Computed values

We ran GGA-PBEsol on a (110)-oriented Heusler LiPd$_2$Ga surface (4.2 Å thick) and found that its average nearest-neighbour interatomic distance is 2.585 Å, its slab thickness d between the centres of the outermost atoms is 3.154 Å and its minimum atomic pair distance r$_{min}$ is 2.532 Å.
When CdO [#225] is calculated with GGA-PBE, the formation energy is -0.99 eV/atom. When it is measured, the formation enthalpy is -61.7 kcal/mol (monteponite, 298 K).
We ran PET-OMAD-S (machine-learned potential) on the (001) surface of Ta3N5 [Cmcm] (5.2 Å film) and found that its γ$_{surf}$ is 2.14 J m-2.
We ran r²SCAN on β-HgS and found that its lattice parameter along the a axis is 5.938 Å, its density ρ is 7.379 g/cm3, its average nearest-neighbour interatomic distance is 2.571 Å and its minimum atomic pair distance r$_{min}$ is 2.571 Å. In the lab, it shows a = 5.852 Å (sphalerite, 298 K) and a density of 7.73 g/cm³ (β (black), powder).
We ran GGA-PBEsol on FeB-type TiSi and found that its lattice parameter along the a axis is 6.456 Å, its length of lattice vector b is 3.621 Å and its lattice constant c is 4.963 Å. Experimentally, TiSi (Pnma) has a = 6.55, b = 3.64, c = 4.99 Å (published cell of synthetic TiSi, on the paper's own axes).
When a (001)-oriented LaMnSi$_2$ surface [#63] (8.0 Å thick) is calculated with GGA-PBEsol, the γ$_{surf}$ is 1.57 J m-2.
We ran GGA-PBE on Ga2Al2P3As [R3m] and found that its volume per atom is 21.5 Å3/atom.
When a (10$\bar{1}$1)-oriented Ir$_4$Cd surface [#166] (4.7 Å thick) is calculated with r²SCAN, the average nearest-neighbour interatomic distance is 2.577 Å, the slab thickness d between the centres of the outermost atoms is 3.504 Å and the minimum atomic pair distance r$_{min}$ is 2.523 Å.
When a (11$\bar{2}$0)-oriented TaNbN surface [#156] (7.7 Å thick) is calculated with GGA-PBEsol, the γ$_{surf}$ is 2.97 J m-2.
When GaAl$_5$N$_6$ [#8] is calculated with mBJ, the calculated largest gap near E$_F$ is 4.713 eV and the calculated gap between the highest occupied and lowest unoccupied levels is 4.713 eV.
When Mg2CdZnTe2O2 [Pm] is calculated with r²SCAN, the volume per atom is 19.9 Å3/atom.
We ran PBE+D3(BJ) on Bi substituting for Se (Bi$_\text{Se}$) (site 1 of 2) in NbSeTe [#187] (1-in-12 replacement) (remark: doubtful: the average over energy may be far from the value at the Fermi level itself, and can even change the other way) and found that its near-Fermi-level density of states (DOS, window half-width ≈ 0.4 eV) is 0.812 states/eV per atom.
We ran GFN1-xTB (tight binding) on In$_3$Ga$_2$P$_5$ [#44] and found that its G$_H$ is 31.96 GPa, its polycrystalline Young's modulus (Hill) is 83.40 GPa, its frequency of the highest optical mode at Γ in the computed cell is 360.6 cm-1, its Poisson's ratio (Voigt–Reuss–Hill average) is 0.304, its hardness (Vickers, empirical estimate) is 4.827 GPa and its longitudinal wave speed c$_L$ in a polycrystal is 5.120 km s⁻¹.
We ran DFT-LDA on Fe$_2$Ni [#139] ((001) biaxial strain, ε$_∥$ = -0.5%) and found that its near-Fermi-level density of states (DOS, window half-width ≈ 0.4 eV) is 1.244 states/eV per atom, its spin polarization near E$_F$ is 10.26 % and its maximum spin magnetic moment on a single atom is 2.086 Bohr magnetons.
We ran PET-OMAD-S (machine-learned potential) on a (10$\bar{1}$0)-oriented ZrTiN$_2$ surface [#166] (4.5 Å thick) and found that its γ$_{surf}$ is 2.97 J m-2.
When a sheet of BiSbSeTe2 [R3m] (3 layers) is calculated with r²SCAN (remark: doubtful), the electron affinity (EA) is 4.35 eV.